We ran r²SCAN on ε-bismuth oxide (Pccn, No. 56) and found that its mass density is 8.51 g/cc, its energy relative to competing phases is -40 meV atom⁻¹ and its cohesive energy (E_coh) is 3.90 eV atom⁻¹. When Bi2O3 (P21/c) is measured, the cohesive energy is 1735.6 kJ/mol (298 K, enthalpy of atomisation at 298.15 K). When Bi2O3 (bismite, P21/c) is measured, the density is 9 g/cm³.

We ran r2SCAN+D4 on lanthanum oxyselenide (La2O2Se) (P-3m1, No. 164) and found that its magnetic moment per atom is 0.00 μ_B/atom.

When Nd2Ni2Al (Immm, No. 71) is calculated with r²SCAN, the enthalpy of formation is -0.42 eV atom⁻¹.

When the (321) face of HoAu2Zn9 (I41/amd, No. 141) is calculated with r²SCAN, the E_surf is 1.22 J/m2.

When RbSr3Pt8 (R3m, No. 160) is calculated with r²SCAN, the mass density is 13.18 g/cc, the energy relative to competing phases is 6 meV atom⁻¹, the cohesive energy (E_coh) is 5.07 eV atom⁻¹ and the density of states at the Fermi energy is 0.41 per eV per atom.

We ran r²SCAN on K2(NO2)(NO3) (P1, No. 1) and found that its cell volume per atom is 16.6 Å3/atom.

When orthorhombic ruthenium diboride is calculated with r²SCAN, the K_0 is 297 GPa. In the lab, it shows a bulk modulus of 281 GPa (X-ray diffraction under pressure).

We ran r2SCAN+U on ZrV3O9 (P-1, No. 2) and found that its shear modulus G is 28 GPa and its Young's modulus is 68 GPa.

When the (20-1) surface of Sc2Ta2C3 (C2/m) is calculated with r²SCAN, the E_surf is 2.32 J/m2.

We ran r²SCAN on a neutral selenium monovacancy (V(Se)) in Zn2SiSe4 (I-42m, No. 121) and found that its change in total cell magnetization due to one vacancy is 0.00 μB.

We ran r2SCAN+rVV10 on BaNi2Zn9 (I41/amd) and found that its enthalpy of formation is -0.22 eV atom⁻¹.

We ran r²SCAN on rubidium aluminate (RbAlO2) (I-42d, No. 122) and found that its optical dielectric constant calculated with r2SCAN is 2.71.